formula & space group & system & measured & method & remark & result \\
\hline
PbMgCa & P4/nmm, tetragonal & at 2 GPa & - & DFT (PBEsol) & - & electronic DOS in a window of about ±0.2 eV centered on the Fermi energy 0.207 states/eV per atom \\
Ir$_{2}$RuSi$_{2}$ & P$\bar{3}$m1, trigonal & - & - & OFR2 & - & average volume per atom 14.0 A^3/atom \\
NiCoLaAs$_{2}$ & I$\bar{4}$m2, tetragonal & -1% uniaxial strain along [001] & - & r2SCAN meta-GGA & doubtful: it relaxed to a cell whose proportions differ from the given one's by over 8% & magnetic moment 0.36 μ_B/atom \\
Sn$_{2}$Mn$_{2}$InLi & Imma, orthorhombic & - & - & rev-vdW-DF2 & doubtful: it includes the strain energy of another functional's geometry & E$_{form}$ 0.09 eV atom⁻¹ \\
Hf2Ti2C & P-3m1 & on the lattice of Hf2Ti2O & - & MGGAC & - & calculated energy band gap 0.00 eV \\
Li$_{3}$Rb$_{5}$O$_{4}$ & P$\bar{4}$3m, cubic & - & - & HSE06 hybrid DFT & - & mass density 3.416 g cm⁻³; mean distance to the closest neighbouring atom 2.693 Å; lattice parameter a 6.291 Å; average distance between Li and its 4 nearest neighbours 2.694 Å; average distance between Rb and its 4 nearest neighbours 2.744 Å \\
Sc2O3 & Pbcn & - & Sc2O3 (bixbyite, Ia-3): band gap 6.3 eV & SCAN+rVV10 & - & calculated E$_{g}$^dir 4.196 eV \\
K4HClBr2 & P2/m & - & - & DFT-LDA & doubtful: it includes the strain energy of another functional's geometry & E$_{form}$ -1.56 eV atom⁻¹ \\
NiSiGe & Pmn2$_{1}$, orthorhombic & - & - & OFR2 & - & calculated energy band gap 0.00 eV \\
Al$_{2}$Ag$_{2}$SeS$_{3}$ & C2, monoclinic & - & - & r2SCAN meta-GGA & - & mass density 4.206 g cm⁻³; mean distance to the closest neighbouring atom 2.348 Å; lattice parameter a 11.92 Å; unit-cell edge length b 5.741 Å; unit-cell parameter c 5.841 Å; conventional unit-cell parameter β 118.5 ° \\
Ga$_{2}$TeS & P6$_{3}$mc, hexagonal & at 2 GPa & - & PET-OMat-S+D3(BJ) (machine-learned potential) & - & lowest zone-center optical phonon frequency (negative if imaginary) 24.09 cm^-1 \\
GaIn$_{3}$Sb$_{4}$ & P$\bar{4}$m2, tetragonal & - & - & mTASK & doubtful: the gap is so narrow that the bands may be inverted & harmonic mean of the directional hole effective masses 0.041 m_0 \\
CaF2-type NiSi$_{2}$ & - & +1.5% biaxial strain in the (110) plane & unstrained NiSi2 (Fm-3m): volume 13.17 Å³/atom (diffraction) & TPSS & - & average volume per atom 13.3 A^3/atom \\
Mn$_{3}$Mg$_{3}$Se$_{4}$Te$_{2}$ & P3m1, trigonal & on the lattice of Mg3Zn3Se4Te2 & - & r2SCAN meta-GGA & - & magnetic moment 1.25 μ_B/atom \\
Ga$_{4}$BAs$_{3}$Sb$_{2}$ & R3m, rhombohedral & on the lattice of Al4BAs3Sb2 & - & HISS & - & calculated energy band gap 0.00 eV \\
Hg$_{5}$Cd$_{3}$S$_{6}$Se$_{2}$ & P3m1, trigonal & - & - & Stillinger-Weber (force field) & without LO-TO splitting & ω$_{max}$(Γ) 370 cm^-1 \\
AlKGeO$_{4}$ & I$\bar{4}$, tetragonal & on the lattice of KAlSiO4 & - & r2SCAN meta-GGA & without LO-TO splitting & ω$_{max}$(Γ) 942 cm^-1 \\
ScGaAl2N4 & Pmm2 & +1% biaxial strain in the (001) plane & - & DFT (PBEsol) & - & low-frequency dielectric constant 10.5 \\
AlTlPAs & R3m, rhombohedral & - & - & HSE03 & - & calculated energy band gap 0.67 eV \\
CdNaRbS$_{2}$ & I$\bar{4}$m2, tetragonal & - & - & WC & - & calculated E$_{g}$^dir 1.450 eV \\
MgS$_{2}$O$_{6}$ & R3, rhombohedral & - & - & HSE06+D3(BJ) & - & bulk elastic modulus 19 GPa \\
LiRhF4 & Cmmm & - & - & DFT-LDA & without LO-TO splitting & ω$_{max}$(Γ) 594 cm^-1 \\
KRbF$_{2}$ & R$\bar{3}$m, rhombohedral & - & - & DFT (PBEsol) & - & E$_{form}$ -2.69 eV atom⁻¹ \\
rhombohedral BiFeO3 & R3c & -1.5% uniaxial strain along [0001] & - & r2SCAN meta-GGA & - & lowest zone-center optical phonon frequency (negative if imaginary) 83.54 cm^-1 \\